Formula; Symmetry; System; measured; Method; Remark; Result
TiPtNiHg; I-4m2; -; -; SevenNet-0 (machine-learned potential); "doubtful: it relaxed to a cell whose proportions differ from the given one's by over 8%; without LO-TO splitting"; highest-frequency Γ mode without LO–TO splitting 158 cm-1
Fe4SiGe3; Im-3m; -; -; DFT-PBEsol; -; mean atomic volume 11.3 A^3/atom
Nb2SiC; #194; biaxial ε_∥ = +1%, (0001) plane; -; DFT-PBEsol; -; "DOS near E_F (about ±0.2 eV) 0.349 states/eV per atom; E(ε) − E(0) 2.202 meV per atom; average in-plane stress (σ_xx + σ_yy)/2 (tensile > 0) 2.603 GPa"
MgCu2O3; #59; -; volume = 9.94 Å³/atom (diffraction); PET-MAD-S 1.6 (machine-learned potential); -; mean atomic volume 9.9 A^3/atom
Sc3FeO6; #148; -; -; DFT (r2SCAN); not the ground state; mean atomic volume 11.5 A^3/atom
C2N4O4S3; #15; at a pressure of 1.5 GPa; -; HSE06+D3; -; "maximum distance from O to its first-shell neighbors 1.227 Å; relative change in volume ΔV/V_0 -10.14 %"
Cu2ZrTe3; P21/m; -; -; HSE06+D3(BJ); -; mean atomic volume 23.7 A^3/atom
InGa3N2As2; #35; -; -; DFT (r2SCAN); -; mean atomic volume 17.6 A^3/atom
ordered Ta2Se0.25S0.75; #107; -; -; rev-vdW-DF2; -; DOS near E_F (about ±0.4 eV) 0.552 states/eV per atom
Cd4Pd2GaAl; #187; biaxial ε_∥ = +1.2%, (0001) plane; -; DFT-PBEsol; -; mean atomic volume 18.3 A^3/atom
Ti2Ni7; #12; -; -; PBEsol+SOC; -; DOS near E_F (about ±0.2 eV) 0.978 states/eV per atom
Bi2O2ClBr; -; sheet, +2% biaxial strain in its plane; -; SevenNet-l3i5+D3(BJ) (machine-learned potential); -; lowest ω_opt(Γ) (< 0 if imaginary) 49.28 cm-1